Calculated properties

As measured, unstrained CoPt (P4/mmm) has a net moment of 1.2 μB/atom. When L10 CoPt (ε_biax = -2.25% in the (001) plane, all other strains zero) is calculated with hybrid DFT (HSE06), the total magnetic moment per atom is 1.21 Bohr magnetons per atom.

We ran PET-OMat-S (machine-learned potential) on Co2Ni3 (I4/mmm) and found that its volume per atom is 10.8 Å³/atom.

In experiments on unstrained WO3 (monoclinic), the band gap is 2.6 eV (approximate value). When WO3 (tungstic oxide) (P-42_1m) (-1.6% uniaxial strain parallel to [001]) is calculated with hybrid DFT (HSE06), the computed bandgap energy is 2.72 eV.

When VSn2O6 (P42/mnm) (on the lattice of MoSn2O6) is calculated with hybrid DFT (HSE06), the strong-absorption edge at α = 10 × 10⁴ cm⁻¹ is 4.543 eV, the reflectance (589 nm) is 13.39 %, the RI at 589 nm is 2.154, the extinction coefficient at 589 nm is 0.000, the RI at 193 nm is 2.115 and the extinction coefficient at 193 nm is 0.767.

When Fe5CoPt4 (Cmmm) (on the lattice of Fe5CoNi4) is calculated with DFT (PBEsol) (remark: doubtful), the total magnetic moment per atom is 1.34 Bohr magnetons per atom.

We ran GAM on Ni2SSe (P-4m2) (in the unit cell of Pt2SSe) (remark: doubtful) and found that its total magnetic moment per atom is 0.06 Bohr magnetons per atom.

When SiO2 (amorphous) is measured, the electron mass is 0.5 m_e (film, tunnelling effective mass, thermally grown thin oxide, Fowler-Nordheim tunnelling). When orthorhombic tridymite (silicon dioxide) (C222_1) is calculated with MS-B86bl, the average electron effective mass is 0.56 m_0.

We ran MACE-MPA-0 (machine-learned potential) on MoAu3 (R-3m) and found that its volume per atom is 17.3 Å³/atom.

When Mo2CrN (P6_3/mmc) is calculated with r2SCAN+rVV10, the volume per atom is 12.7 Å³/atom.

When MnWB (P4/mbm) is calculated with PBEsol+SOC, the computed bandgap energy is 0.00 eV.

When Nb3Cr5C4 (P4mm) (NSP calculation) is calculated with OFR2, the mean density of states in a window of roughly ±0.4 eV centred on EF is 0.711 states/eV per atom.

When LaAu4Ag (F-43m) is calculated with DFT (LDA), the enthalpy of formation is -0.47 eV atom⁻¹.